DFT results

| Crystal | Symmetry | System | Functional | Remark | Result | measured |
|---|---|---|---|---|---|---|
| Cs4CdZnGe2 | C2/m, No. 12 | - | TASK | - | calculated min. direct gap 1.087 eV | - |
| hexagonal La2O3 | P-3m1 | - | HSE | - | calculated min. direct gap 5.433 eV | La2O3 (C-form, Ia-3): optical gap = 5.6 eV (film, onset of strong absorption, UV absorption edge) |
| Mg2CdZnO4 | Pm, No. 6 | uniaxial strain ε = +1.6% along [100] | GW (G0W0 from PBE) | - | calculated min. direct gap 2.788 eV | - |
| C7H6ClNO4S | P-1, No. 2 | uniaxial strain ε = -0.5% along [001] | HSE06+D3(BJ) | doubtful: the cell may not be fully relaxed | calculated min. direct gap 3.671 eV | - |
| ZnTiCl6 | Fm-3m | - | TASK | - | calculated min. direct gap 2.281 eV | - |
| 3R-WS2 | - | - | M06-2X | - | calculated min. direct gap 4.288 eV | smallest direct gap = 2.06 eV (3R, 77 K, A exciton transition energy, exciton binding not added) |
| C18H12Br4 | P-1, No. 2 | under an applied pressure of 4 GPa | HSE06+D3(BJ) | - | calculated min. direct gap 1.795 eV | - |
| Sc4In3N7 | I4/mmm, No. 139 | under an applied pressure of 3 GPa | HSE | - | calculated min. direct gap 1.658 eV; median energy of optical transitions 6.442 eV | - |
| Cs2NaNF6 | Fm-3m, No. 225 | under an applied pressure of 3 GPa | GGA-PBEsol | - | calculated min. direct gap 2.968 eV | - |
| AgCNS | C2/c, No. 15 | uniaxial strain ε = +3% along [100] | N12-SX | - | calculated min. direct gap 3.722 eV | - |
| InPbI3 | Cmcm, No. 63 | - | LAK | - | calculated min. direct gap 2.536 eV | - |
| C2H2N6O4 | P21/c, No. 14 | under an applied pressure of 4 GPa | rVV10 | - | calculated min. direct gap 2.702 eV | - |
| Pb3STeSe | C2/m, No. 12 | (100)-plane biaxial strain: +2.4%, cell clamped out of plane | r²SCAN | - | calculated min. direct gap 0.850 eV | - |
| La2YIn3S6 | C2/m, No. 12 | +2.25% biaxial strain parallel to (010) | MVS | - | calculated min. direct gap 1.919 eV | - |
| Sn2CdBr6 | P-31m, No. 162 | - | HSEsol | - | calculated min. direct gap 2.890 eV | - |
| Y2AlInN4 | Cmmm, No. 65 | - | r²SCAN | - | calculated min. direct gap 0.941 eV | - |
| LiYTi2O6 | R3, No. 146 | - | DD-RSH-CAM | - | calculated min. direct gap 5.976 eV | - |
| CH2As4 | P1, No. 1 | - | rev-vdW-DF2 | - | calculated min. direct gap 1.056 eV | - |
| Mg3Nb6O11 | P-3m1, No. 164 | +1.5% biaxial strain parallel to (10-10) | GGA-PBEsol | doubtful: the gap is so narrow that the bands may be crossed or inverted | calculated min. direct gap 0.585 eV | - |
| AlSiSb | P3m1, No. 156 | -1.5% biaxial strain parallel to (11-20) | r²SCAN | - | calculated min. direct gap 0.236 eV | - |
| MgIn2SiN4 | I-42m, No. 121 | - | HSE12 | - | calculated min. direct gap 3.037 eV | - |
| Mg7S5Se2 | R-3m, No. 166 | -2.4% biaxial strain parallel to (0001) | TASK | - | calculated min. direct gap 4.959 eV | - |
| AsGaO2S | P4mm, No. 99 | - | GGA-PBEsol | - | calculated min. direct gap 2.072 eV | - |
| BaAs2Cl8 | C2/m | - | MN15 | - | calculated min. direct gap 5.639 eV | - |
| cubic SnTiO3 | Pm-3m, No. 221 | Pmmm prior to relaxation | AM05 | - | calculated min. direct gap 1.074 eV | - |
| ordered Cs0.5Rb0.5H | P4/mmm, No. 123 | +1.2% biaxial strain parallel to (110) | HSE06@PBE | - | calculated min. direct gap 3.818 eV | - |
| YAl2CNO | R-3m, No. 166 | at the lattice parameters of ScAl2CNO | HSE | - | calculated min. direct gap 1.779 eV | - |
| Ge4Se3Te | R3m | - | HSE | - | calculated min. direct gap 1.365 eV | - |
| wurtzite ZnTe | P63mc, No. 186 | (10-10)-plane biaxial strain: -2.4%, cell clamped out of plane | DD-r²SCANH | - | calculated min. direct gap 2.497 eV | ZnTe (P63mc): band gap = 2.3 eV (nanostructure, micro-photoluminescence of single nanowires at room temperature) |
| GaB4As3PSb | P1, No. 1 | - | r²SCAN | - | calculated min. direct gap 1.942 eV | - |
| NbFeSb | P63mc, No. 186 | at the lattice parameters of HfFeSb | HSE | - | calculated min. direct gap 0.369 eV | - |
| CS2 | Cmce, No. 64 | under an applied pressure of 4 GPa | HSE12s | - | calculated min. direct gap 3.195 eV | - |